Calculated properties

monoclinic Ga<sub>2</sub>Pd<sub>2</sub>NbZr (space group Pm) was studied in r2SCAN+D3(BJ), where its volume equals 16 Å³/atom.
In the lab, SO2 (Aea2) at ambient pressure shows a highest zone-centre phonon of 1322 cm⁻¹ (infrared absorption). Within vdW-DF-C09, monoclinic SO<sub>2</sub> (space group P2<sub>1</sub>) (1.5 GPa) (remark: without LO-TO splitting) is found to have a top optical phonon of 1166 cm-1.
Within HSE06 hybrid DFT, orthorhombic SnAg<sub>2</sub>BaO<sub>4</sub> (space group I222) is found to have a volume of 17 Å³/atom.
tetragonal Pb<sub>4</sub>NiIr (space group P4/mmm) was studied in HSE06 hybrid DFT, where its volume equals 24 Å³/atom.